{"compound": "MgZn₂MnS₄", "space_group": "I-42m", "method": "hybrid DFT (HSE06)", "theoretical energy band gap [eV]": 3.36}
{"compound": "Fe₇(HPO₄)₄(PO₄)₂", "space_group": "P-1", "method": "hybrid DFT (HSE06)", "theoretical energy band gap [eV]": 3.60}
{"compound": "BaAgZnF₆", "space_group": "C2", "method": "hybrid DFT (HSE06)", "theoretical energy band gap [eV]": 2.89}
{"compound": "AuSbTe", "space_group": "P2₁/c", "method": "hybrid DFT (HSE06)", "theoretical energy band gap [eV]": 0.15}
{"compound": "CaAgSi", "space_group": "Imm2", "method": "DFT (r2SCAN)", "theoretical energy band gap [eV]": 0.00}
{"compound": "KCuNiF₆", "space_group": "Imma", "method": "r2SCAN+U", "theoretical energy band gap [eV]": 0.15}
{"compound": "GdHgSbO", "space_group": "P4/nmm", "method": "hybrid DFT (HSE06)", "theoretical energy band gap [eV]": 0.05}
{"compound": "Pb₃VBr₂Cl₆", "space_group": "C2/m", "method": "hybrid DFT (HSE06)", "theoretical energy band gap [eV]": 2.57}
{"compound": "Li₂FeV(PO₄)₂", "space_group": "P2₁/m", "method": "hybrid DFT (HSE06)", "theoretical energy band gap [eV]": 3.39}
{"compound": "NaCl·2H2O", "space_group": "P21/c", "method": "hybrid DFT (HSE06)", "theoretical energy band gap [eV]": 6.63}
{"compound": "AgH₃F₄", "space_group": "R-3c", "method": "hybrid DFT (HSE06)", "theoretical energy band gap [eV]": 4.75}
{"compound": "YRhO₃", "space_group": "Cmcm", "method": "hybrid DFT (HSE06)", "theoretical energy band gap [eV]": 3.03}
{"compound": "Sm₄O₄Se₃", "space_group": "Amm2", "lab value": "optical gap 1.9 eV (roughly, at an unstated temperature, by diffuse reflectance)", "method": "hybrid DFT (HSE06)", "remark": "4f levels left out", "theoretical energy band gap [eV]": 2.14}
{"compound": "RbNd(CO₃)₂", "space_group": "C2/c", "method": "hybrid DFT (HSE06)", "remark": "4f levels left out", "theoretical energy band gap [eV]": 6.02}
{"compound": "Ra₂MnNpO₆", "space_group": "Fm-3m", "method": "hybrid DFT (HSE06)", "theoretical energy band gap [eV]": 2.63}
{"compound": "C₁₀H₁₂N₄OS", "space_group": "P-1", "method": "hybrid DFT (HSE06)", "theoretical energy band gap [eV]": 4.32}
{"compound": "EuSnF₇", "space_group": "P2₁/c", "method": "hybrid DFT (HSE06)", "theoretical energy band gap [eV]": 5.10}
{"compound": "BaAgNpO5", "space_group": "C2/c", "method": "hybrid DFT (HSE06)", "theoretical energy band gap [eV]": 2.41}
{"compound": "KPrF₄", "space_group": "Pnma", "method": "hybrid DFT (HSE06)", "remark": "4f levels left out", "theoretical energy band gap [eV]": 9.42}
{"compound": "TlInAs₂O₇", "space_group": "P-1", "method": "hybrid DFT (HSE06)", "theoretical energy band gap [eV]": 4.72}
{"compound": "strontium orthotellurate", "space_group": "R-3", "method": "hybrid DFT (HSE06)", "theoretical energy band gap [eV]": 5.15}
{"compound": "GeSiON2", "space_group": "Cm", "method": "hybrid DFT (HSE06)", "theoretical energy band gap [eV]": 5.26}
{"compound": "La₄CO₃", "space_group": "Cmmm", "method": "hybrid DFT (HSE06)", "theoretical energy band gap [eV]": 0.00}
{"compound": "TlMo₂O₂Cl₇", "space_group": "P-1", "method": "hybrid DFT (HSE06)", "theoretical energy band gap [eV]": 2.69}
{"compound": "YbSiCl", "space_group": "P-3m1", "method": "r2SCAN+rVV10", "theoretical energy band gap [eV]": 0.00}
{"compound": "ordered VBr₀.₅Cl₁.₅", "space_group": "C2/m", "method": "hybrid DFT (HSE06)", "theoretical energy band gap [eV]": 4.16}
{"compound": "SrMgTe₂", "space_group": "R-3m", "method": "hybrid DFT (HSE06)", "theoretical energy band gap [eV]": 2.48}
{"compound": "Ir2ZnB", "space_group": "P63/mmc", "method": "DFT (r2SCAN)", "theoretical energy band gap [eV]": 0.00}
{"compound": "RbAlP2O7", "space_group": "P-1", "method": "hybrid DFT (HSE06)", "theoretical energy band gap [eV]": 7.24}
{"compound": "Ca2MnN3", "space_group": "Cmce", "method": "hybrid DFT (HSE06)", "theoretical energy band gap [eV]": 1.76}
{"compound": "NaTl3Fe2Cl8", "space_group": "C2", "method": "hybrid DFT (HSE06)", "theoretical energy band gap [eV]": 3.76}
{"compound": "FrRhH₄", "space_group": "C2/c", "method": "hybrid DFT (HSE06)", "theoretical energy band gap [eV]": 2.22}